Computed values

orthorhombic Cr1 O8 V3 (space group Immm)
functional: DFT-r2SCAN
remark: doubtful: it includes the strain energy of another functional's geometry
formation energy: -2.58 eV/atom

orthorhombic Ge5 Mn2 Tl5 (space group Cmcm)
functional: DFT-PBE
formation energy: 0.14 eV/atom

tetragonal H2 Li1 N1 (space group I-4)
functional: PBE+D3(BJ)
formation energy: -0.58 eV/atom
expt.: formation enthalpy -179 kJ/mol (at 298 K, from a table of selected values)

cubic Eu6 Ga16 Os7 (space group Fm-3m)
functional: PBE+U
formation energy: -0.20 eV/atom